Task: estimate the r2SCAN meta-GGA result for a Pb dopant on a Bi site in tetragonal La$_2$BiSbTe$_2$ (P$\bar{4}$m2, #115) (substituted fraction x = 1/4).
Answer: unit-cell parameter a 4.472 Å, cell parameter along the c axis 9.676 Å, doped-site bond distance d$_{avg}$, averaged over the 8 nearest neighbours 3.356 Å and relative change in mean atomic volume -0.219 %

Task: estimate the r2SCAN meta-GGA result for tetragonal NbIr$_5$Ga$_4$ (P4/mmm, #123).
Answer: unit-cell parameter a 2.934 Å, cell parameter along the c axis 16.53 Å, crystallographic density D$_x$ 15.56 g/cc, average nearest-neighbour interatomic distance 2.626 Å and min. internuclear distance 2.596 Å

Q: What does r2SCAN meta-GGA give for monoclinic RhPt$_2$Bi$_4$ (C2/m, #12)?
A: The unit-cell parameter a is 13.28 Å, the lattice parameter b is 4.184 Å and the cell parameter along the c axis is 7.108 Å.

Q: What does GGA-PBEsol give for an Ag dopant on a Ni site (site 1 of 5) in tetragonal NbCrNi$_{14}$ (P4/mmm, #123) (substituted fraction x = 1/28)?
A: The unit-cell parameter a is 5.006 Å, the cell parameter along the c axis is 7.011 Å, the doped-site bond distance d$_{avg}$, averaged over the 12 nearest neighbours is 2.574 Å and the relative change in mean atomic volume is 1.717 %.

Q: What does GGA-PBEsol give for a Si dopant on a Ga site (site 1 of 5) in monoclinic SrZn$_3$Ga$_9$ (C2/m, #12) (x_Si = 11.1%)?
A: The unit-cell parameter a is 5.120 Å, the lattice parameter b is 14.74 Å, the cell parameter along the c axis is 6.661 Å, the doped-site bond distance d$_{avg}$, averaged over the 6 nearest neighbours is 2.667 Å and the relative change in mean atomic volume is -1.507 %.

Q: What does HSE06 hybrid DFT give for orthorhombic diyttrium triselenide (Fddd, #70)?
A: The unit-cell parameter a is 8.240 Å, the lattice parameter b is 11.52 Å, the cell parameter along the c axis is 24.48 Å, the crystallographic density D$_x$ is 4.740 g/cc, the average nearest-neighbour interatomic distance is 2.846 Å and the min. internuclear distance is 2.840 Å.
Experimentally, it has a density of 5.13 g/cm³.

Task: estimate the r2SCAN meta-GGA result for an Al dopant on a Hg site (site 3 of 3) in monoclinic Cd$_5$Hg$_3$Te$_8$ (Cm, #8) (substituted fraction x = 1/9).
Answer: unit-cell parameter a 8.074 Å, lattice parameter b 4.644 Å, cell parameter along the c axis 30.25 Å, doped-site bond distance d$_{avg}$, averaged over the 4 nearest neighbours 2.663 Å and relative change in mean atomic volume -0.064 %

Q: What does r2SCAN meta-GGA give for a S dopant on a P site in monoclinic trimolybdenum phosphide (C2, #5) (substituted fraction x = 1/8)?
A: The unit-cell parameter a is 10.89 Å, the lattice parameter b is 9.822 Å, the cell parameter along the c axis is 4.817 Å, the doped-site bond distance d$_{avg}$, averaged over the 8 nearest neighbours is 2.469 Å and the relative change in mean atomic volume is -0.131 %.

Task: estimate the r2SCAN meta-GGA result for I substituting for Te (site 2 of 2) in In3GaTe3Se (Cm) (8.33% I).
Answer: unit-cell parameter a 6.740 Å, lattice parameter b 12.31 Å, cell parameter along the c axis 7.048 Å, doped-site bond distance d$_{avg}$, averaged over the 2 nearest neighbours 2.865 Å and relative change in mean atomic volume 2.289 %

Task: estimate the r2SCAN+D3(BJ) result for a Cl dopant on a Te site in rhombohedral Sb$_2$Se$_2$Te (R3m, #160) (substituted fraction x = 1/7).
Answer: unit-cell parameter a 4.139 Å, cell parameter along the c axis 29.38 Å, doped-site bond distance d$_{avg}$, averaged over the 3 nearest neighbours 2.974 Å and relative change in mean atomic volume 0.678 %

Task: estimate the r2SCAN meta-GGA result for a Mn dopant on a Cu site in orthorhombic CoAg$_2$Cu (Pmm2, #25) (x_Mn = 25%).
Answer: unit-cell parameter a 2.733 Å, lattice parameter b 4.488 Å, cell parameter along the c axis 4.840 Å, doped-site bond distance d$_{avg}$, averaged over the 12 nearest neighbours 2.767 Å and relative change in mean atomic volume 1.945 %

Task: estimate the r2SCAN meta-GGA result for Cd2Hg2ZnS5 (Cm).
Answer: unit-cell parameter a 13.58 Å, lattice parameter b 4.082 Å and cell parameter along the c axis 10.05 Å

Task: estimate the GGA-PBEsol result for rhombohedral In$_6$Sn (R$\bar{3}$, #148).
Answer: unit-cell parameter a 14.05 Å, cell parameter along the c axis 3.186 Å, crystallographic density D$_x$ 7.391 g/cc, average nearest-neighbour interatomic distance 3.181 Å and min. internuclear distance 3.181 Å

Task: estimate the r2SCAN meta-GGA result for trigonal Ga$_7$AlAs$_8$ (P3m1, #156).
Answer: unit-cell parameter a 3.996 Å and cell parameter along the c axis 26.34 Å

Task: estimate the r2SCAN meta-GGA result for a H dopant on a N site in tetragonal Ca$_4$Pd$_2$N (I4/mmm, #139) (substituted fraction x = 1/5).
Answer: unit-cell parameter a 4.674 Å, cell parameter along the c axis 14.92 Å, doped-site bond distance d$_{avg}$, averaged over the 6 nearest neighbours 2.491 Å and relative change in mean atomic volume -0.084 %

Q: What does HSE06 hybrid DFT give for rhombohedral BaSrBiAt (R3m, #160)?
A: The unit-cell parameter a is 5.058 Å, the cell parameter along the c axis is 24.82 Å, the crystallographic density D$_x$ is 5.833 g/cc, the average nearest-neighbour interatomic distance is 3.468 Å and the min. internuclear distance is 3.342 Å.

Task: estimate the r2SCAN meta-GGA result for tetragonal TaNbWMo (P4mm, #99).
Answer: unit-cell parameter a 3.219 Å, cell parameter along the c axis 6.456 Å, crystallographic density D$_x$ 13.74 g/cc, average nearest-neighbour interatomic distance 2.787 Å and min. internuclear distance 2.784 Å
In experiments on TaNbWMo (bcc, Im-3m), the density is 13.7 g/cm³.

Task: estimate the r2SCAN meta-GGA result for a Na dopant on a Sn site in ζ′-Au$_5$Sn (substituted fraction x = 1/4).
Answer: unit-cell parameter a 5.106 Å, cell parameter along the c axis 14.54 Å, doped-site bond distance d$_{avg}$, averaged over the 12 nearest neighbours 2.941 Å and relative change in mean atomic volume -0.739 %

Q: What does HSE06 hybrid DFT give for a Se dopant on a Te site (next to 2 Hg and 2 Zn) in tetragonal CdHgZn$_2$Te$_4$ (P$\bar{4}$m2, #115) (x_Se = 25%)?
A: The unit-cell parameter a is 4.414 Å, the cell parameter along the c axis is 12.53 Å, the doped-site bond distance d$_{avg}$, averaged over the 4 nearest neighbours is 2.620 Å and the relative change in mean atomic volume is -4.807 %.

Task: estimate the r2SCAN+D3(BJ) result for triclinic Zr$_2$Sn$_3$S$_3$Se$_7$ (P1, #1).
Answer: unit-cell parameter a 3.758 Å, lattice parameter b 8.883 Å and cell parameter along the c axis 11.94 Å

Q: What does r2SCAN+D3(BJ) give for 1T-niobium(IV) sulfide?
A: The unit-cell parameter a is 3.369 Å and the cell parameter along the c axis is 5.877 Å.
When NbS2 (P-3m1) is measured, a = 3.42, c = 5.938 Å (film, 293 K, synchrotron powder XRD).

Q: What does r2SCAN meta-GGA give for Ge substituting for Cu in Cu2O (Pn-3m) (3.12% Ge)?
A: The unit-cell parameter a is 4.265 Å, the doped-site bond distance d$_{avg}$, averaged over the 2 nearest neighbours is 2.132 Å and the relative change in mean atomic volume is 1.021 %.

Q: What does HSE06 hybrid DFT give for an Al dopant on a Ga site in trigonal Sr$_3$Ga$_3$Ge$_2$NbO$_{14}$ (P321, #150) (substituted fraction x = 1/6)?
A: The unit-cell parameter a is 8.396 Å, the cell parameter along the c axis is 5.105 Å, the doped-site bond distance d$_{avg}$, averaged over the 4 nearest neighbours is 1.777 Å and the relative change in mean atomic volume is -0.560 %.

Q: What does r2SCAN meta-GGA give for an Al dopant on a Zn site in hexagonal BaPtZn (P6$_3$/mmc, #194) (x_Al = 25%)?
A: The unit-cell parameter a is 4.412 Å, the cell parameter along the c axis is 18.77 Å, the doped-site bond distance d$_{avg}$, averaged over the 3 nearest neighbours is 2.548 Å and the relative change in mean atomic volume is 1.161 %.